{"formula": "AlN", "case": "uniaxial ε_[11-20] = +3.6%, ε⊥ = 0", "xc": "DFT-PBE", "mean distance to the nearest neighbour [Å]": 1.919, "shortest distance from N to its first shell of neighbours [Å]": 1.919, "longest distance from N to its first shell of neighbours [Å]": 1.934}
{"formula": "orthorhombic BiNbO6Sr2", "sg": "Pmm2", "xc": "hybrid DFT (HSE06)", "computed band gap [eV]": 2.27}
{"formula": "6H-CSi", "sg": "P63mc", "xc": "GFN1-xTB (tight binding)", "longitudinal speed of sound in a polycrystal [km/s]": 11.43, "transverse speed of sound in a polycrystal [km/s]": 6.783, "elastic Debye temperature [K]": 996.9, "experiment": "longitudinal speed of sound = 13260 m/s (6H, 300 K), Debye temperature = 1200 K (6H, 300 K); CSi (phase not stated): transverse speed of sound = 7.52 km/s (ceramic, 293 K, sintered)"}
{"formula": "cubic BaCaO6Ti2", "sg": "Fm-3m", "xc": "r2SCAN+SOC", "remark": "doubtful: the result may have an error that comes from the set-up or the analysis", "hole mass (harmonic mean over directions) [m_e]": 1.203}
{"formula": "hexagonal-diamond Ge", "sg": "P63/mmc", "case": "(0001) in-plane biaxial strain of -3%", "xc": "DFT (r2SCAN)", "energy relative to the unstrained cell [meV/atom]": 25.78, "mean in-plane stress, positive in tension [GPa]": -6.394}
{"formula": "tetragonal H2NNa", "sg": "I-4", "case": "external pressure of 2 GPa", "xc": "DFT (r2SCAN)", "volume [Å³ per atom]": 10.9, "experiment": "H2NNa (Fddd) at ambient pressure: volume = 11.79 Å³/atom (diffraction)"}
{"formula": "tetragonal KMgN2Sc", "sg": "P-4m2", "case": "uniaxial strain ε = +2.4% along [001]", "xc": "DFT-PBEsol", "computed band gap [eV]": 1.48}
{"formula": "monoclinic O4TiZr", "sg": "P21/c", "xc": "rigid-ion Morse (force field)", "volume [Å³ per atom]": 11.6}